formula, case, measured, functional, atomic volume [Å³ per atom]
NiAs-type SnIr, at 3 GPa, SnIr (P63/mmc) at ambient pressure: volume 19.05 Å³/atom (diffraction), r²SCAN, 19.2